Task: estimate the r2SCAN+U result for double perovskite strontium magnesium tungstate [I4/m].
Answer: calculated minimum vertical gap between the valence and conduction bands 3.58 eV
In the lab, it shows an optical gap of 3.6 eV (at room temperature, from the onset of optical absorption).

Q: What does HSE06 give for Ca₆CBi₂ [P4/mmm]?
A: The calculated minimum vertical gap between the valence and conduction bands is 0.57 eV.

Q: What does r2SCAN+rVV10 give for In₇As₅S₃ [Cm]?
A: The calculated minimum vertical gap between the valence and conduction bands is 0.63 eV.

Task: estimate the HSE06 result for Cs₆Sn₄₃H₆ [R32].
Answer: calculated minimum vertical gap between the valence and conduction bands 0.61 eV

Task: estimate the HSE06 result for HfSnO4 [Pmn21].
Answer: calculated minimum vertical gap between the valence and conduction bands 4.11 eV and calculated band-gap energy (incl. SOC) 4.11 eV

Q: What does r2SCAN give for MgBeS2 [Pca21]?
A: The calculated minimum vertical gap between the valence and conduction bands is 4.12 eV.

Task: estimate the HSE06 result for barium hexafluorogermanate (BaGeF₆) [R3̄m].
Answer: calculated minimum vertical gap between the valence and conduction bands 8.51 eV and calculated band-gap energy (incl. SOC) 8.51 eV

Task: estimate the HSE06 result for CsMgH₃ [P6₃/mmc].
Answer: calculated minimum vertical gap between the valence and conduction bands 4.33 eV

Task: estimate the HSE06 result for diphosphorus triselenide (P₂Se₃) [P2₁/c].
Answer: calculated minimum vertical gap between the valence and conduction bands 2.63 eV

Q: What does HSE06 give for RbAuAl₂Te₄ [P1]?
A: The calculated minimum vertical gap between the valence and conduction bands is 2.75 eV.

Q: What does HSE06 give for HfAl4C4 [P-3m1]?
A: The calculated minimum vertical gap between the valence and conduction bands is 1.34 eV.

Task: estimate the HSE06+D3 result for (SF3)(BF4) [I-4].
Answer: calculated minimum vertical gap between the valence and conduction bands 7.72 eV, calculated density 1.86 g/cm³ and ΔE vs. competing phases 18 meV/atom

Q: What does HSEsol give for HgZnAs₄ [Pc]?
A: The calculated minimum vertical gap between the valence and conduction bands is 1.26 eV, the calculated band-gap energy (incl. SOC) is 1.20 eV, the calculated density is 6.37 g/cm³ and the ΔE vs. competing phases is 9 meV/atom.

Task: estimate the HSE06 result for silicon ditelluride (SiTe₂) [P2₁/c].
Answer: calculated minimum vertical gap between the valence and conduction bands 2.01 eV

Task: estimate the HSE06 result for RbGaO₂ [Pbca].
Answer: calculated minimum vertical gap between the valence and conduction bands 4.94 eV

Q: What does HSE06+D3 give for thionyl fluoride (SOF₂) [P2₁/c]?
A: The calculated minimum vertical gap between the valence and conduction bands is 7.16 eV, the calculated density is 2.14 g/cm³ and the ΔE vs. competing phases is -30 meV/atom.

Task: estimate the HSE06 result for RbErMgBr6 [P312] (remark: 4f levels left out).
Answer: calculated minimum vertical gap between the valence and conduction bands 5.55 eV and calculated band-gap energy (incl. SOC) 5.30 eV

Q: What does HSE06 give for wurtzite gallium nitride?
A: The calculated minimum vertical gap between the valence and conduction bands is 3.21 eV, the calculated band-gap energy (incl. SOC) is 3.20 eV, the calculated density is 6.11 g/cm³ and the ΔE vs. competing phases is -554 meV/atom.
As measured, it has a band gap of 3.5 eV (wurtzite, 300 K), a band gap of 3.44 eV (direct) and a density of 6.109 g/cm³ (hexagonal, single crystal).

Q: What does HSE06 give for Cu₃Cd₆In₃Sn₂S₁₄ [P1]?
A: The calculated minimum vertical gap between the valence and conduction bands is 1.64 eV.

Task: estimate the HSE06 result for GeO2 [C2/c].
Answer: calculated minimum vertical gap between the valence and conduction bands 5.12 eV
When GeO2 (rutile, P42/mnm) is measured, the band gap is 4.68 eV (10 K, optical absorption).

Q: What does HSE06 give for YTaNb₂O₆ [Amm2]?
A: The calculated minimum vertical gap between the valence and conduction bands is 2.27 eV and the calculated band-gap energy (incl. SOC) is 1.87 eV.

Task: estimate the HSE06 result for Pt3GeO8 [C2/m].
Answer: calculated minimum vertical gap between the valence and conduction bands 1.84 eV and calculated density 10.57 g/cm³

Q: What does HSE06 give for AlTi₂AsO₈ [C222]?
A: The calculated minimum vertical gap between the valence and conduction bands is 4.03 eV, the calculated band-gap energy (incl. SOC) is 4.02 eV, the calculated density is 4.24 g/cm³ and the ΔE vs. competing phases is 64 meV/atom.

Q: What does HSE06 give for WTeI [F4̄3m]?
A: The calculated minimum vertical gap between the valence and conduction bands is 1.63 eV.

Q: What does HSE06 give for Rb₅AlO₄ [Pca2₁]?
A: The calculated minimum vertical gap between the valence and conduction bands is 2.92 eV.

Q: What does HSE06 give for SbAsO₃ [P2₁/c]?
A: The calculated minimum vertical gap between the valence and conduction bands is 4.65 eV.

Task: estimate the r2SCAN result for scandia (Sc₂O₃) [Amm2].
Answer: calculated minimum vertical gap between the valence and conduction bands 4.48 eV
As measured, Sc2O3 (bixbyite, Ia-3) has a band gap of 6.3 eV.

Task: estimate the HSE06 result for La2YAlTe6 [Cmc21].
Answer: calculated minimum vertical gap between the valence and conduction bands 1.76 eV

Q: What does HSE06 give for zircon-type yttrium orthovanadate?
A: The calculated minimum vertical gap between the valence and conduction bands is 4.49 eV and the calculated band-gap energy (incl. SOC) is 4.49 eV.
In experiments on YVO4 (I41/amd), the band gap is 3.8 eV (zircon, single crystal, optical absorption and reflectance) and the optical gap is 4.0 eV (absorption edge, approximate).

Q: What does HSE06 give for SrCaS₂ [R3̄m]?
A: The calculated minimum vertical gap between the valence and conduction bands is 4.11 eV, the calculated band-gap energy (incl. SOC) is 3.38 eV, the calculated density is 3.15 g/cm³ and the ΔE vs. competing phases is 12 meV/atom.

Q: What does HSE06 give for polar orthorhombic hafnia [Pca2₁]?
A: The calculated minimum vertical gap between the valence and conduction bands is 6.35 eV, the calculated density is 10.46 g/cm³ and the ΔE vs. competing phases is 24 meV/atom.
When HfO2 (phase not stated) is measured, the smallest direct gap is 5.9 eV. When HfO2 (tetragonal, P42/nmc) is measured, the density is 10 g/cm³ (high-temperature form).

Q: What does HSE06 give for Ca2Hf3Ti3O14 [C2/c]?
A: The calculated minimum vertical gap between the valence and conduction bands is 4.79 eV.